DFT results

Cu1 O1 (P63mc) | PET-MAD-S 1.6 (machine-learned potential) | elastic stiffness c44 10.87 GPa | isotropic Poisson ratio (VRH) 0.458 | polycrystalline longitudinal elastic wave velocity v_l 5.468 km s⁻¹ | v_t (polycrystal) 1.527 km s⁻¹ | Debye temperature from elastic wave velocities 231.9 K; vs measured: Cu1 O1 (C2/c): Poisson's ratio = 0.31 (polycrystal, measured elastic data extrapolated to full density), Debye temperature = 390 K (calorimetric, low-temperature heat capacity)
beta-InSe (P63/mmc), +1.6% biaxial strain in the (0001) plane | PBE+D3 (remark: without LO-TO splitting) | top zone-centre optical mode 220 cm-1; vs measured: unstrained InSe (P63/mmc): highest zone-centre phonon = 227 cm⁻¹ (micro-Raman at room temperature)